When YTaO4 (C2/c) is measured, the band gap is 5.0 eV (transmittance). Within HSE06@PBE, M-type YTaO4 is found to have a calculated smallest direct gap of 6.156 eV.
CrVS4 (space group P-6m2) (+0.75% biaxial strain in the (0001) plane) was studied in PBE+D3(BJ), where its strain normal to the (0001) plane equals -0.293 %.
Within GGA-PBE, Y6AlN7 (space group C2/m) (remark: without LO-TO splitting) is found to have a top optical phonon of 565 cm⁻¹.
Within GGA-PBEsol, MnFePtPd (space group Pmmm) is found to have a density of 12.67 g/cm³, a mean distance to the nearest neighbour of 2.650 Å, a lattice constant a of 3.666 Å, a lattice constant b of 3.828 Å, a lattice constant c of 3.849 Å and a mean distance from the Pd site to its 12 nearest neighbours of 2.674 Å.
SnPtS2Te2 (space group P2/m) ((001) in-plane biaxial strain of +1.5%, no out-of-plane cell relaxation) was studied in TPSS, where its density of states within about 0.2 eV of the Fermi level equals 0.198 states/eV per atom.
Within GGA-PBEsol, L12 AgPt3 (space group Pm-3m) is found to have a bulk modulus of 238 GPa.
Within GGA-PBE, TaNbO5 (space group P21/m) is found to have an energy of formation of -2.74 eV per atom.
Within GGA-PBEsol, La2SiGeO7 (space group Cm) is found to have a lowest optical phonon at the zone centre (negative if imaginary) of 58.09 cm⁻¹.